Calculated properties

formula  symmetry  system  measured  functional  remark  result
TiTaN  P31m  -  -  DFT (r2SCAN)  -  basal-plane resistivity due to electron-phonon scattering at 300 K 67.61 μΩ·cm; c-axis resistivity due to electron-phonon scattering at 300 K 40.99 μΩ·cm; λ_e-ph 0.331; electron mean free path λ (300 K) 5.049 nm
Cd3ZnSTe3  Cm  -  -  DFT (r2SCAN)  -  CBM effective mass 0.11 m₀
Ge2N2O  Cmc21  +2% uniaxial strain along [010]  Ge2N2O (Cmc21): a = 9.312, b = 5.755, c = 5.105 Å (time-of-flight neutron diffraction, on the paper's own axes)  DFT (r2SCAN)  -  lattice parameter along the a axis 9.284 angstrom; b lattice parameter 5.890 angstrom; c-axis length 5.115 angstrom; crystallographic density D_x 4.495 g/cm3; mean NN distance 1.784 angstrom; minimum first-shell distance around N 1.822 angstrom
MgZrN2  I41/amd  -  -  WC  doubtful: it includes the strain energy of another functional's geometry  ΔH_f -1.5 eV atom⁻¹
titanium mononitride (TiN)  P-6m2  -  TiN (Fm-3m): volume 9.51 Å³/atom (diffraction)  HISS  -  volume per atom 10 A^3/atom
GaB3As2BiSb  Cm  -  -  DFT (LDA)  -  theoretical electronic band gap 0.0 eV
CdNiSnSe4  I-4  -  -  PBEsol+SOC  not the ground state  net magnetization 0.3 Bohr magnetons per atom
InAu3Sc4  R-3m  external pressure of 1.5 GPa  -  DFT (r2SCAN)  -  lattice parameter along the a axis 4.818 angstrom; c-axis length 23.64 angstrom; crystallographic density D_x 9.284 g/cm3; mean NN distance 2.872 angstrom; minimum first-shell distance around In 3.001 angstrom; longest In bond length in the first coordination shell 3.287 angstrom
cobalt metasilicate (CoSiO3)  Pmma  -  -  TASK  -  net magnetization 0.6 Bohr magnetons per atom
GaInPAs  P3m1  ε_biax = +1.6% in the (10-10) plane, all other strains zero  -  DFT (PBEsol)  -  min. optical phonon freq. at Γ (imag. as negative) 33.81 cm⁻¹
Hf3CN2  Immm  lattice parameters set to Hf3BN2 values  -  DFT (PBEsol)  -  near-Fermi-level density of states (DOS, window half-width ≈ 0.2 eV) 0.265 states/eV per atom
AuSbO4  C2/c  -  -  DFT (PBEsol)  -  Voigt–Reuss–Hill shear modulus 22.83 GPa; VRH Young's modulus 57.01 GPa; Hill-averaged Poisson ratio 0.249; longitudinal acoustic velocity (polycrystalline average) 3.259 km s⁻¹; shear sound speed (polycrystalline) 1.885 km s⁻¹
Pd4NiCoFe2P4  I-42m  shear strain of +2.25% between the [100] and [001] directions  -  hybrid DFT (HSE06)  -  near-Fermi-level density of states (DOS, window half-width ≈ 0.4 eV) 0.225 states/eV per atom; strain energy 1.072 meV/atom; shear component of the stress tensor 1.264 GPa
AlIn5P6  Pmm2  -  -  DFT (r2SCAN)  -  hole eff. mass (directional harmonic avg.) 0.229 m₀
copper zinc tin sulfide (Cu2ZnSnS4)  I-4  (001) biaxial strain, ε = +3.6%  unstrained Cu2ZnSnS4 (I-4): volume 20.02 Å³/atom (293 K, diffraction)  vdW-DF3-opt1  -  volume per atom 20 A^3/atom
ZnNb2Hf2  I4/mmm  -  -  HSE12+SOC  -  theoretical electronic band gap 0.0 eV
ScAg2NaCl6  R3  -  -  r²SCAN+SOC  doubtful  CBM effective mass 3.01 m₀
Cd3Zn2SeTe4  I-4m2  -  -  PET-OMat-S+D3(BJ) (machine-learned potential)  -  Voigt–Reuss–Hill shear modulus 15.68 GPa; VRH Young's modulus 42.13 GPa; c11 70.02 GPa; c12 24.77 GPa; c13 38.70 GPa; c33 58.42 GPa
NbInNa2O4  I-42m  -  -  DD-RSH-CAM  -  theoretical smallest valence-to-conduction band gap at the same k-point 4.787 eV
In2B6N5P3  P3m1  -  -  DFT (r2SCAN)  -  ΔH_f -0.1 eV atom⁻¹
ZnInGaHfN4  Pm  -  -  DFT (r2SCAN)  -  crystallographic density D_x 7.468 g/cm3; mean NN distance 1.998 angstrom; lattice parameter along the a axis 4.742 angstrom; b lattice parameter 3.392 angstrom; c-axis length 6.697 angstrom; conventional unit cell angle β 90.04 deg
Zn2Sc  P-62m  -  -  DFT (r2SCAN)  -  ΔH_f -0.4 eV atom⁻¹
PtSn3S4Se2Te2  P1  -  -  B3PW91  -  theoretical electronic band gap 1.3 eV
AlPd2Ta  P4/mmm  -  -  DFT (PBEsol)  -  near-Fermi-level density of states (DOS, window half-width ≈ 0.4 eV) 0.596 states/eV per atom; frequency of the highest optical mode at Γ in the computed cell 337.3 cm⁻¹